DFT results

Q: What does PBEsol give for Au10InBi (space group C2) (biaxial ε_∥ = -1%, (100) plane)?
A: The lattice constant a is 10.22 Å, the lattice constant b is 4.982 Å, the lattice constant c is 9.015 Å, the density is 17.40 g/cm³, the mean distance to the nearest neighbour is 2.863 Å and the shortest distance from In to its first shell of neighbours is 2.866 Å.

Task: estimate the HSE06@PBE result for a sheet of WTe2.
Answer: computed band gap 1.72 eV

Q: What does rev-vdW-DF2 give for ordered LiCl0.5I0.5 (space group Amm2)?
A: The volume is 24.0 Å³/atom.

Task: estimate the SevenNet-l3i5 (machine-learned potential) result for tetragonal perovskite SrHfO3.
Answer: energy of formation -3.39 eV/atom
Measurements on SrHfO3 (Pnma) find a formation enthalpy of -426.26 kcal/mol, or -3.6969 eV/atom (298 K).

Task: estimate the PBEsol result for LaPdFeGe2 (space group F222).
Answer: density of states within about 0.4 eV of the Fermi level 0.745 states/eV per atom and largest spin moment on one atom 2.110 μB

Task: estimate the r2SCAN result for ordered Al1.5Ga0.5O3 (space group Cm) (biaxial ε_∥ = +1.5%, (010) plane).
Answer: volume 9.9 Å³/atom

Q: What does PBE give for GaAlO3 (space group Cm) ((001) biaxial strain, ε_∥ = +1%, ε_⊥ = 0)?
A: The hole mass (harmonic mean over directions) is 4.463 m_e, the energy relative to the unstrained cell is 2.257 meV/atom and the mean in-plane stress, positive in tension is 3.868 GPa.

Task: estimate the LDA result for Ga2Se3 (space group Cc) (on the lattice of Ga2S3).
Answer: computed smallest direct gap 0.904 eV
Experimentally, unstrained Ga2Se3 (α, sphalerite, F-43m) has a smallest direct gap of 2.1 eV.

Task: estimate the LDA result for ordered Hf0.5Zr0.5O2 (space group P2_1/c) (+1.12% [001]/[010] shear strain) (remark: doubtful).
Answer: mean electron mass 0.74 m_e

Task: estimate the PBE result for MnFe3 (space group R-3m) (remark: doubtful: it includes the strain energy of another functional's geometry).
Answer: energy of formation 0.09 eV/atom

Q: What does PBE give for WSi2C3 (space group Imm2)?
A: The density is 6.699 g/cm³, the mean distance to the nearest neighbour is 1.916 Å, the lattice constant a is 3.058 Å, the lattice constant b is 9.635 Å, the lattice constant c is 4.645 Å and the mean distance from the W site to its 4 nearest neighbours is 2.078 Å.

Task: estimate the PBE result for ordered Hf1.5Ti0.5NbN3 (space group C2/m) (-1.5% strain applied along the [001] axis).
Answer: density of states within about 0.4 eV of the Fermi level 0.366 states/eV per atom, energy relative to the unstrained cell 2.826 meV/atom and uniaxial stress, positive in tension -5.431 GPa

Q: What does PBE+D3(BJ) give for SbTaP2I2 (space group P-6m2) (under 2 GPa pressure)?
A: The lattice constant a is 3.780 Å, the lattice constant c is 12.24 Å, the density is 6.777 g/cm³, the mean distance to the nearest neighbour is 2.764 Å, the shortest distance from Ta to its first shell of neighbours is 2.473 Å and the longest distance from Ta to its first shell of neighbours is 2.473 Å.

Task: estimate the LDA result for ordered W0.5Mo0.5N (space group P6_3/mmc) (+1% strain applied along the [1-100] axis).
Answer: density of states within about 0.2 eV of the Fermi level 0.360 states/eV per atom and uniaxial stress, positive in tension 5.221 GPa

Q: What does HSE06 give for ordered Mg0.25Hg0.25Zn0.5Te (space group P-4m2) (-2.25% [100] uniaxial strain, lateral dimensions fixed)?
A: The computed band gap is 1.45 eV.

Q: What does PBE give for CaPd5 (space group P6/mmm)?
A: The density of states within about 0.2 eV of the Fermi level is 0.935 states/eV per atom.

Task: estimate the r2SCAN result for ordered Hg0.5Mg0.5Se (space group P6_3mc).
Answer: density 5.694 g/cm³, mean distance to the nearest neighbour 2.606 Å, lattice constant a 4.297 Å, lattice constant c 13.96 Å and shortest distance from Hg to another atom 2.667 Å

Task: estimate the HSE06 result for a sheet of ZnCl2.
Answer: electron affinity 2.46 eV

Q: What does PBE give for cubic double perovskite Ba2BiTaO6 (biaxial ε_∥ = +1.6%, (001) plane)?
A: The density is 7.548 g/cm³, the mean distance to the nearest neighbour is 2.255 Å, the shortest distance from Ta to its first shell of neighbours is 1.992 Å, the longest distance from Ta to its first shell of neighbours is 2.023 Å and the strain normal to the (001) plane is -0.797 %.

Task: estimate the MS2 result for FeCo2NiB4 (space group Pm) (+2% biaxial strain in the (010) plane).
Answer: density of states within about 0.2 eV of the Fermi level 0.287 states/eV per atom

Q: What does TPSS give for hexagonal CdS?
A: The volume is 26.2 Å³/atom.
In experiments on CdS (P63mc), the volume is 25.12 Å³/atom (diffraction).

Task: estimate the AM05 result for Mg3Cu3As4 (space group P-43m).
Answer: volume 19.6 Å³/atom

Q: What does PBEsol give for YInGaN3 (space group C2/m)?
A: The computed band gap is 0.63 eV.

Q: What does HSE06@PBE give for InGaAlAs3 (space group P3m1) (lattice fixed to that of InGaAlP3)?
A: The computed smallest direct gap is 1.317 eV.

Q: What does PET-OMat-S (machine-learned potential) give for EuZnSiSe4 (space group Ama2) (biaxial ε_∥ = -0.5%, (010) plane)?
A: The volume is 26.3 Å³/atom.

Task: estimate the r2SCAN result for a sheet of In4Se3S (+1.6% biaxial strain in its plane).
Answer: computed smallest direct gap 1.776 eV

Q: What does PBE give for Cd6S3Se2Te (space group P31m) (+1.5% strain applied along the [1-100] axis)?
A: The volume is 29.0 Å³/atom.

Q: What does PBE+D3(BJ) give for Cs2PbF6 (space group Fm-3m)?
A: The volume is 22.7 Å³/atom.

Q: What does SevenNet-l3i5 (machine-learned potential) give for BaCaZr2O6 (space group Amm2) (remark: without LO-TO splitting)?
A: The top optical phonon is 738 cm-1.

Task: estimate the r2SCAN result for ordered Cd0.25Hg0.25Zn0.5S (space group Cm) (biaxial ε_∥ = -3.6%, (010) plane).
Answer: volume 21.8 Å³/atom

Q: What does PBEsol give for ordered Zn2Ge0.5Si0.5O4 (space group I-4) (+1.2% [001]/[100] shear strain)?
A: The mean electron mass is 0.29 m_e.

Task: estimate the PET-MAD-S 1.6 (machine-learned potential) result for Cu2PbGeS4 (space group I-4) (+1.2% biaxial strain in the (001) plane) (remark: without LO-TO splitting).
Answer: top optical phonon 330 cm-1